{"formula": "Ba2PbTiO6", "sg": "Fm-3m", "xc": "GGA-PBEsol", "electron band mass [mₑ]": 0.37}
{"formula": "C4H3N3", "sg": "Pc", "case": "uniaxial strain ∥ [001]: +3%", "xc": "rVV10", "remark": "doubtful", "electron band mass [mₑ]": 3.08}
{"formula": "Y2Ga4AlInN8", "sg": "Amm2", "xc": "r²SCAN", "remark": "doubtful", "direction-averaged hole mass m_h (harmonic mean) [mₑ]": 2.388}
{"formula": "C6H2B2Cl2Se4", "sg": "P-1", "case": "(001) in-plane biaxial strain of -3%, no out-of-plane cell relaxation", "xc": "BEEF-vdW", "electron band mass [mₑ]": 1.17}
{"formula": "CrCo7", "sg": "P4/mmm", "xc": "GGA-PBEsol", "remark": "doubtful", "lattice constant a [Å]": 4.900, "unit-cell parameter c [Å]": 3.444, "theoretical density [g/cm3]": 9.328, "average nearest-neighbor distance [Å]": 2.442, "shortest Co nearest-neighbour distance [Å]": 2.441, "distance from Co to its farthest first-shell neighbor [Å]": 2.454}
{"formula": "GeO2", "sg": "P21/c", "xc": "LDA", "remark": "doubtful", "direction-averaged hole mass m_h (harmonic mean) [mₑ]": 8.236}
{"formula": "Mg2Ge3", "sg": "C2/m", "xc": "mTASK", "remark": "doubtful", "near-Fermi-level density of states (DOS, window half-width ≈ 0.2 eV) [states/eV per atom]": 0.279}
{"formula": "In2AlGaS4", "sg": "C2", "case": "under 4 GPa", "xc": "r²SCAN", "mean atomic volume [Å³ per atom]": 22}
{"formula": "AgHg2InSe4", "sg": "Fmm2", "xc": "r²SCAN", "mean atomic volume [Å³ per atom]": 29}
{"formula": "CaTi2O4", "sg": "Cmcm", "case": "-0.5% (001) biaxial strain", "xc": "r²SCAN", "distance from Ti to its farthest first-shell neighbor [Å]": 2.112, "strain along the (001) plane normal [%]": 0.401}
{"formula": "Ni2CuSn", "sg": "Amm2", "xc": "r²SCAN", "mean atomic volume [Å³ per atom]": 13, "experimental value": "Ni2CuSn (Fm-3m): volume 13.05 Å³/atom (diffraction)"}
{"formula": "Cs2TlAlCl6", "sg": "Fm-3m", "case": "-0.75% (111) biaxial strain", "xc": "HSE", "mean atomic volume [Å³ per atom]": 32}
{"formula": "Ge3Bi2Te6", "sg": "R3m", "case": "under 6 GPa", "xc": "optPBE-vdW", "calculated electronic band gap [eV]": 0.0, "experimental value": "Ge3Bi2Te6 (R-3m) at ambient pressure: band gap 0.24 eV (0 K)"}
{"formula": "LuSiO", "sg": "R-3m", "xc": "GGA-PBEsol", "mean atomic volume [Å³ per atom]": 16}
{"formula": "InTi4NiSe8", "sg": "F-43m", "xc": "GGA-PBEsol", "elastic stiffness constant C44 [GPa]": 34.26, "largest local magnetic moment (spin contribution) [Bohr magnetons]": 0.408, "ν_H": 0.349, "longitudinal acoustic velocity (polycrystalline average) [km/s]": 4.716, "aggregate shear-wave velocity V_S [km/s]": 2.274, "θ_D^el [K]": 275.9}
{"formula": "Fe2As2O7", "sg": "P21/c", "xc": "MACE-MPA-0 (machine-learned potential)", "remark": "doubtful: it relaxed to a cell whose proportions differ from the given one's by over 8%", "min. optical phonon freq. at Γ (imag. as negative) [cm-1]": 41.17}
{"formula": "Cu3BrI2", "sg": "Imm2", "xc": "B3PW91", "calculated lowest direct bandgap [eV]": 2.757}
{"formula": "BiAlPAs", "sg": "Pmm2", "xc": "rVV10", "remark": "doubtful: it includes the strain energy of another functional's geometry", "ΔE_f [eV/atom]": 0.0}
{"formula": "Ba3MgFe2O9", "sg": "P-3m1", "xc": "TASK", "total magnetic moment per atom [μ_B/atom]": 0.0}
{"formula": "In5Al3P4Sb4", "sg": "R3m", "case": "+0.8% biaxial strain in the (0001) plane", "xc": "HSEsol", "calculated electronic band gap [eV]": 0.2}
{"formula": "AuGaS2", "sg": "I-42d", "xc": "GGA-PBEsol", "min. optical phonon freq. at Γ (imag. as negative) [cm-1]": -39.54}
{"formula": "TaPd2Cu", "sg": "P4/mmm", "xc": "HSE", "calculated electronic band gap [eV]": 0.0}
{"formula": "Ta2MnAu9", "sg": "P4/mmm", "xc": "r²SCAN", "remark": "doubtful", "ΔE_f [eV/atom]": 0.1}
{"formula": "V12Ga2SiGe", "sg": "Fm-3", "xc": "PET-OMat-S (machine-learned potential)", "longitudinal acoustic velocity (polycrystalline average) [km/s]": 5.407, "aggregate shear-wave velocity V_S [km/s]": 2.050, "θ_D^el [K]": 290.9}
{"formula": "FeCo3Ni4", "sg": "Immm", "xc": "PET-OMat-S (machine-learned potential)", "ΔE_f [eV/atom]": 0.0}
{"formula": "SrSn2NiF8", "sg": "P2/m", "xc": "SOGGA", "remark": "doubtful: it includes the strain energy of another functional's geometry", "ΔE_f [eV/atom]": -2.4}
{"formula": "Zr2Ti2Hg", "sg": "Cmmm", "xc": "HSE", "near-Fermi-level density of states (DOS, window half-width ≈ 0.2 eV) [states/eV per atom]": 0.772}
{"formula": "K2SrPbGe2O7", "sg": "P3", "xc": "r²SCAN", "onset of the high-absorption region (α ≥ 10/μm) [eV]": 4.091, "reflectivity at 589 nm [%]": 9.176, "real part of the complex refractive index at 589 nm": 1.869, "absorption index k at 589 nm": 0.000, "real part of the complex refractive index at 193 nm": 1.580, "absorption index k at 193 nm": 0.531}
{"formula": "Sc2InSe", "sg": "R3m", "xc": "PET-OMAD-S (machine-learned potential)", "mean atomic volume [Å³ per atom]": 22}
{"formula": "NbZrW2C4", "sg": "P2/m", "xc": "PET-OMAD-S (machine-learned potential)", "bulk modulus K [GPa]": 293}
{"formula": "AuInGeSe4", "sg": "I-4", "xc": "PET-OMat-S (machine-learned potential)", "mean atomic volume [Å³ per atom]": 27}
{"formula": "TiRu3", "sg": "Pm-3m", "xc": "HISS", "mean atomic volume [Å³ per atom]": 14}